Calculated properties

At the HSE level, ordered Hf₀.₅Zr₀.₅S₂ in C2/m, #12 shows a computed bandgap energy of 1.65 eV. According to r²SCAN, NiAs-type CoSb in P63/mmc has a computed bandgap energy of 0.00 eV. According to GW (G0W0 from r2SCAN), Ba2Ca2BiSbS in I4mm has a computed bandgap energy of 1.37 eV. According to HSE, Na₃Pr₂NdSe₆ in C2/m, #12 (remark: 4f levels left out) has a computed bandgap energy of 2.49 eV. According to HSE, PaPuV₂O₈ in P1, #1 has a computed bandgap energy of 1.17 eV. At the HSE level, Cu2SnS3 in Fdd2 shows a computed bandgap energy of 0.53 eV. At the HSE level, hexagonal Y₂O₂S in P3̄m1, #164 shows a computed bandgap energy of 4.14 eV. In the lab, Y2O2S (P-3m1) shows a band gap of 4.6 eV. According to HSE, Mg₂TaN₃ in C2/c, #15 has a computed bandgap energy of 2.66 eV.